Calculated properties

[DFT-r2SCAN] Sr2Cu2ZnO2S2 (I4/mmm), (103) facet, Sr-terminated, with Cu beneath, from the bulk band edges: ionization potential = 2.8 eV
[DFT-r2SCAN] 3R beta-copper(I) thiocyanate (R3m), (11-20) facet, CuSCN-terminated, with CuSCN beneath, from the bulk band edges: ionization potential = 4.9 eV [experiment: CuSCN (3-layer polytype, R3m): ionisation energy 5.72 eV (film, nanostructure, synchrotron photoemission)]
[DFT-HSE06] LaGaTiO5 (C2/c), (110) facet, O-terminated, with LaGaO beneath, from the bulk band edges: ionization potential = 6.6 eV
[DFT-HSE06] AgCd2GaTe4 (I-42m), (110) facet, AgGaTe2-terminated, with Te beneath, from the bulk band edges: ionization potential = 5.6 eV
[DFT-HSE06] Na2MnP2O7 (sodium manganese pyrophosphate) (P-1), (01-1) facet, NaO-terminated, with O beneath, from the bulk band edges: ionization potential = 6.6 eV
[DFT-r2SCAN] Ga2SnO4 (Ama2), (010) facet, terminated by 2 Ga, with 3 O beneath, from the bulk band edges: ionization potential = 6.4 eV
[DFT-HSE06] Mg3N2 (magnesium nitride) (R-3c), (0001) facet, N-terminated, with 3 Mg beneath, from the bulk band edges: ionization potential = 5.7 eV
[DFT-HSE06] SrCaMo2O8 (I-4m2), (101) facet, O-terminated, with Mo, O and 2 O beneath, from the bulk band edges: ionization potential = 10.3 eV
[DFT-HSE06] CaP (calcium monophosphide) (P-62m), (10-10) facet, Ca-terminated, with 2 P, Ca and Ca2P2 beneath, from the bulk band edges: ionization potential = 3.4 eV
[DFT-r2SCAN] calcium ferrite-type CaAl2O4 (Pnma), (001) surface, ending in O over CaO, from the bulk band edges: ionization potential = 6.9 eV
[DFT-HSE06] V2Te2O9 (Fdd2), (110) surface, ending in O over O, O, Te, VO, TeO, VO3 and 2 O, from the bulk band edges: ionization potential = 9.0 eV
[DFT-HSE06] Ruddlesden-Popper Ba3Zr2S7 (I4/mmm), (100) facet, Ba3Zr2S7-terminated, with Ba3Zr2S7 beneath, from the bulk band edges: ionization potential = 5.3 eV
[DFT-r2SCAN] Ca3Ga2N4 (C2/c), (101) surface, ending in Ga over N, from the bulk band edges: ionization potential = 3.2 eV
[DFT-r2SCAN] Cu2ScO4 (I41/a), (211) surface, ending in Cu over O, from the bulk band edges: ionization potential = 5.1 eV
[DFT-HSE06] kagome-staircase nickel orthovanadate, (110) facet, O-terminated, with half a layer of O and NiVO beneath, from the bulk band edges: ionization potential = 8.5 eV
[DFT-r2SCAN] K4ThMo4O16 (I41/a), (100) facet, terminated by O (out of MoO), with K, O, Mo (out of MoO) and 2 O beneath, from the bulk band edges: ionization potential = 7.2 eV
[DFT-HSE06] Ca2TeO5 (C2/c), (11-2) facet, O-terminated, with 2 O beneath, from the bulk band edges: ionization potential = 7.8 eV
[DFT-r2SCAN] high-temperature tetragonal lanthanum cuprate, (103) facet, terminated by half a layer of O, with O and La beneath, from the bulk band edges: ionization potential = 4.6 eV
[DFT-HSE06] SrAs (P-62m), (10-10) facet, Sr-terminated, with 2 As, Sr and Sr2As2 beneath, from the bulk band edges: ionization potential = 3.3 eV
[DFT-HSE06] Cs2Cr(SO4)2·6H2O (P21/c), (10-2) facet, H-terminated, with O, half a layer of H, half a layer of H, H and O beneath, from the bulk band edges: ionization potential = 4.5 eV
[DFT-HSE06] Bi4SnTe7 (P-3m1), (0001) facet, Te-terminated, with Bi, Te and Bi beneath, from the bulk band edges: ionization potential = 5.2 eV
[r2SCAN+rVV10] PtSe2 (platinum diselenide) (Pbca), (001) facet, Se-terminated, with Pt beneath, from the bulk band edges: ionization potential = 5.2 eV
[DFT-HSE06] Ba2V2O7 (barium pyrovanadate) (P-1), (001) facet, O-terminated, with O and BaO2 beneath, from the bulk band edges: ionization potential = 6.9 eV
[DFT-HSE06] Ba2Cu2O3 (C2/m), (100) facet, O-terminated, with Ba beneath, from the bulk band edges: ionization potential = 4.5 eV
[DFT-HSE06] BaYAgSe3 (P21/m), (100) facet, Ag-terminated, with Se beneath, from the bulk band edges: ionization potential = 5.2 eV
[DFT-HSE06] rhombohedral LaFeO3 (R-3c), (11-20) surface, ending in 2 O over O, from the bulk band edges: ionization potential = 6.5 eV
[DFT-HSE06] BaTi4O9 (Pmmn), (001) surface, ending in 2 O over O, from the bulk band edges: ionization potential = 8.3 eV
[DFT-HSE06] Cu2Ga2TeSe3 (C2), (110) facet, Te-terminated, with Ga beneath, from the bulk band edges: ionization potential = 5.3 eV
[DFT-r2SCAN] Al2AsP (P-4m2), (100) surface, ending in AlAs over AlP, from the bulk band edges: ionization potential = 5.8 eV
[DFT-r2SCAN] pinchite (Hg5O4Cl2), (110) facet, Cl-terminated, with half a layer of Hg, 2 O, Hg and Hg3O2 beneath, from the bulk band edges: ionization potential = 7.3 eV
[DFT-HSE06] BaCa(O2)2 (P-1), (110) facet, O-terminated, with O and BaCa beneath, from the bulk band edges: ionization potential = 4.7 eV
[DFT-HSE06] CuZrF6 (copper(II) hexafluorozirconate) (P-1), (111) facet, F-terminated, with 2 F beneath, from the bulk band edges: ionization potential = 9.3 eV